1. W₂Se₃Te, 2D form, uniaxially strained in-plane by -1.5%, normal to a shortest lattice vector: HSE06@PBE (remark: doubtful) ionization energy 5.30 eV
2. lithium barium fluoride (LiBaF₃) (Pm-3m, No. 221), +4.5% [110]/[001] shear strain: optB88-vdW (remark: without LO-TO splitting) highest Γ-point phonon frequency 375 cm^-1
3. strontium titanate (SrTiO₃) (Amm2, No. 38), uniaxial strain ε = -0.8% along [100]: DFT-PBEsol (remark: without LO-TO splitting) highest Γ-point phonon frequency 550 cm^-1; vs experimental value: unstrained SrTiO3 (cubic perovskite, Pm-3m): highest zone-centre phonon = 544 cm⁻¹ (single crystal, 300 K, infrared ellipsometry)
4. Mn₃Co₃Sn₂ (P4mm, No. 99), uniaxial strain ε = +2.25% along [100]: SevenNet-l3i5 (machine-learned potential) (remark: not the ground state) total energy per atom referenced to zero strain 1.882 meV/atom, σ (uniaxial, tension positive) 2.240 GPa